First-principles data

## ZrCuSn2 (P4/nmm)
r2SCAN results
magnetic moment: 0.00 μB/atom

## Ti6MoCo5 (Immm)
r2SCAN results
magnetic moment: 0.25 μB/atom

## Sc3Hf4N8 (C2/m)
r2SCAN results
magnetic moment: 0.00 μB/atom

## Hf4CoN2 (Cmcm)
r2SCAN results
remark: the magnetic order is undecided
magnetic moment: 0.00 μB/atom

## hexagonal BaTiS3 (P63/mmc)
r2SCAN+rVV10 results
magnetic moment: 0.00 μB/atom

## Th4ZnGa3 (Imm2)
r2SCAN results
remark: the magnetic order is undecided
magnetic moment: 0.17 μB/atom

## tricalcium aluminate (Ca3Al2O6) (R-3)
PBE0 results
magnetic moment: 0.00 μB/atom

## MnNiSi (Pnma)
r2SCAN results
magnetic moment: 1.02 μB/atom
measured: saturation moment per atom 0.8733 μB (saturation magnetization)

## La4Sb2Te (I-42d)
r2SCAN+rVV10 results
magnetic moment: 0.00 μB/atom

## Mn3Sn (Fm-3m)
r2SCAN results
magnetic moment: 0.84 μB/atom

## cesium tungstate (Cs2WO4) (Pnma)
r2SCAN+rVV10 results
magnetic moment: 0.00 μB/atom

## Y5Si3H (P63/mcm)
r2SCAN results
magnetic moment: 0.00 μB/atom

## trisodium vanadate (Na3VO4) (Pmn21)
r2SCANh results
magnetic moment: 0.00 μB/atom

## MgV3O9 (C2/c)
r2SCAN+U results
magnetic moment: 0.08 μB/atom

## Cs3MoF6 (Fm-3m)
r2SCAN+U results
remark: the magnetic order is undecided
magnetic moment: 0.30 μB/atom

## ScMo2O6 (P21)
r2SCAN+U results
magnetic moment: 0.00 μB/atom

## HfPdCuIn (F-43m)
r2SCAN+rVV10 results
magnetic moment: 0.00 μB/atom

## thiospinel CuIr2S4
r2SCAN results
magnetic moment: 0.00 μB/atom

## Dy4Se3 (R-3m)
r2SCAN+rVV10 results
remark: 4f moments left out
magnetic moment: 0.00 μB/atom

## Ti6Ir7Ga16 (Fm-3m)
r2SCAN results
magnetic moment: 0.00 μB/atom

## Sc2CS (P63/mmc)
r2SCAN results
magnetic moment: 0.00 μB/atom

## 2H-gallium(II) sulfide
r2SCAN+rVV10 results
magnetic moment: 0.00 μB/atom

## MgCdZn2Se4 (I-4)
r2SCAN+rVV10 results
magnetic moment: 0.00 μB/atom

## ZnBeTe2 (P-4m2)
r2SCANh results
magnetic moment: 0.00 μB/atom